{"compound": "Ga1 Te1", "system": "2D slab, uniaxially strained in-plane by +1%, normal to a shortest lattice vector", "method": "HSE06@PBE", "electron affinity [eV]": 3.19}
{"compound": "ordered AlAs0.5Sb0.5", "space_group": "Cm", "system": "Cm ordered phase, 50% dissimilar pairs", "method": "MACE-MPA-0 (machine-learned potential)", "energy of formation [eV per atom]": -0.29}
{"compound": "alpha-Zr", "space_group": "P63/mmc", "system": "-3.6% (0001) biaxial strain", "expt.": "unstrained Zr (P63/mmc): volume = 23.28 Å³/atom (diffraction)", "method": "PET-MAD-S 1.6 (machine-learned potential)", "volume [Å³ per atom]": 22.5}
{"compound": "Heusler LiAg2Sn", "method": "DFT (PBEsol)", "density of states within about 0.2 eV of the Fermi level [states/eV per atom]": 0.228, "mean Fermi velocity [10⁵ m/s]": 12.15, "shear modulus (Hill average) [GPa]": 21.17, "Young's modulus (Hill average) [GPa]": 58.04, "elastic constant C11 [GPa]": 82.34, "elastic constant C12 [GPa]": 71.28}
{"compound": "Hf1 N6 Nb5", "space_group": "P-6m2", "method": "DFT (PBEsol)", "volume [Å³ per atom]": 10.5}
{"compound": "ordered Nb0.5Ta0.5N", "space_group": "Imm2", "method": "DFT (r2SCAN)", "density [g/cm³]": 11.56, "mean distance to the nearest neighbour [Å]": 2.227}
{"compound": "rutile TiO2", "space_group": "P42/mnm", "system": "+3% uniaxial strain along [001], other dimensions held", "method": "DFT (PBEsol)", "mean distance to the nearest neighbour [Å]": 1.973, "shortest distance from Ti to its first shell of neighbours [Å]": 1.973, "longest distance from Ti to its first shell of neighbours [Å]": 1.984}
{"compound": "Au1 Cu3 O2", "space_group": "R-3m", "method": "SevenNet-l3i5 (machine-learned potential)", "shear modulus (Hill average) [GPa]": 2.84, "Young's modulus (Hill average) [GPa]": 8.43, "elastic constant C11 [GPa]": 114.2, "elastic constant C12 [GPa]": 105.7, "elastic constant C13 [GPa]": 96.63, "elastic constant C33 [GPa]": 86.73}